{"compound": "Ru3Pd3Ge2Si", "space_group": "Amm2", "method": "HSE06 hybrid DFT", "remark": "doubtful: it includes the strain energy of another functional's geometry", "heat of formation [eV per atom]": -0.4}
{"compound": "M-type LuTaO4", "space_group": "C2/c", "system": "-1.5% uniaxial strain along [001]", "method": "r2SCAN meta-GGA", "elastic strain energy [meV atom⁻¹]": 2.468, "uniaxial stress (tension positive) [GPa]": -4.452}
{"compound": "MnNiO2", "space_group": "Cmmm", "system": "keeping the MgNiO2 lattice", "method": "r2SCAN meta-GGA", "magnetization M [Bohr magnetons per atom]": 1.2}
{"compound": "GaAl3P3Sb", "space_group": "Cm", "system": "2 GPa", "method": "LMBJ", "calculated E_gap [eV]": 1.0}
{"compound": "RbAg3Se2", "space_group": "P-3m1", "method": "r2SCAN+D3(BJ)", "remark": "doubtful: it includes the strain energy of another functional's geometry", "heat of formation [eV per atom]": -0.4}
{"compound": "silver(I) cyanide (AgCN)", "space_group": "R3m", "method": "HSE06+D3", "remark": "without LO-TO splitting", "highest phonon wavenumber at q = 0 (without LO–TO splitting) [cm-1]": 2310, "experimental value": "highest zone-centre phonon = 2164 cm⁻¹ (powder, infrared spectroscopy)"}
{"compound": "Al3GaPAsSb2", "space_group": "Amm2", "method": "r2SCAN meta-GGA", "heat of formation [eV per atom]": -0.4}
{"compound": "Ru2Ir3Ag", "space_group": "P4/mmm", "method": "r2SCAN-L", "atomic volume [A^3/atom]": 15}
{"compound": "γ-nickel(II) orthosilicate", "method": "GGA-PBEsol", "heat of formation [eV per atom]": -1.5, "experimental value": "formation enthalpy = -1390 kJ/mol (powder, 298.15 K)"}
{"compound": "chromium monocarbide (CrC)", "space_group": "Fm-3m", "system": "+1.6% (110) biaxial strain, out-of-plane dimension fixed", "method": "HSE06 hybrid DFT", "magnetization M [Bohr magnetons per atom]": 1.0}
{"compound": "spinel Sn3N4", "space_group": "Fd-3m", "method": "optB88-vdW", "atomic volume [A^3/atom]": 14}
{"compound": "Sr2Rh3Al", "space_group": "R-3m", "system": "on the lattice of Ca2Rh3Al", "method": "GGA-PBEsol", "average DOS within approximately ±0.2 eV of the Fermi level [states/eV per atom]": 0.409, "ħω_p (directional average) [eV]": 4.013, "intraband plasma frequency ωp (E ∥ ab) [eV]": 3.974, "bare c-axis plasma frequency ωp,c [eV]": 4.090, "directionally averaged resistivity–mean free path product [10⁻¹⁶ Ω m²]": 16.75, "basal-plane ρλ [10⁻¹⁶ Ω m²]": 16.61}
{"compound": "Cs2AgPBr6", "space_group": "Fm-3m", "method": "SevenNet-l3i5 (machine-learned potential)", "longitudinal sound velocity vl (polycrystalline) [km/s]": 2.878, "polycrystalline transverse sound velocity [km/s]": 1.453, "elastic-constant Debye temperature TD [K]": 151.2}
{"compound": "Pb5Sn2S5Se2", "space_group": "R3m", "method": "GGA-PBEsol", "lowest zone-center optical phonon frequency (negative if imaginary) [cm-1]": 26.99}
{"compound": "HfTi3Ge2C6", "space_group": "P3m1", "method": "GGA-PBEsol", "atomic volume [A^3/atom]": 13}
{"compound": "TaWN", "space_group": "P4/nmm", "method": "GGA-PBEsol", "ρ(300 K) [micro-ohm cm]": 12}
{"compound": "hcp Ir", "space_group": "P63/mmc", "system": "+1.2% biaxial strain in the (11-20) plane", "method": "MEAM (force field)", "atomic volume [A^3/atom]": 14, "experimental value": "unstrained Ir (Fm-3m): volume = 14.15 Å³/atom (diffraction)"}
{"compound": "Sn3Si7", "space_group": "R3m", "method": "DFT-LDA", "remark": "doubtful: it includes the strain energy of another functional's geometry", "heat of formation [eV per atom]": 0.1}
{"compound": "hexagonal cesium magnesium trichloride", "method": "SevenNet-l3i5 (machine-learned potential)", "atomic volume [A^3/atom]": 30}
{"compound": "Ca2PdNiZn", "space_group": "Imm2", "system": "(001) biaxial strain, ε = +3%", "method": "r2SCAN+rVV10", "average DOS within approximately ±0.2 eV of the Fermi level [states/eV per atom]": 0.471, "elastic strain energy [meV atom⁻¹]": 10.75, "⟨σ∥⟩ (tension positive) [GPa]": 2.870}
{"compound": "Zn3Al2S5Se", "space_group": "R3", "system": "-0.5% biaxial strain in the (0001) plane", "method": "GGA-PBEsol", "calculated E_gap [eV]": 2.3}
{"compound": "Zn8Se3Te5", "space_group": "P3m1", "method": "Stillinger-Weber (force field)", "bulk modulus B0 [GPa]": 72}
{"compound": "NaRhS2", "space_group": "P-3m1", "method": "PET-MAD-S 1.6 (machine-learned potential)", "bulk modulus B0 [GPa]": 72}
{"compound": "Hf2GaN", "space_group": "R-3m", "method": "GGA-PBEsol", "second-order elastic constant C13 [GPa]": 118.2, "second-order elastic constant C33 [GPa]": 257.2, "second-order elastic constant C44 [GPa]": 97.35, "ħω_p (directional average) [eV]": 4.443, "intraband plasma frequency ωp (E ∥ ab) [eV]": 4.543, "bare c-axis plasma frequency ωp,c [eV]": 4.237}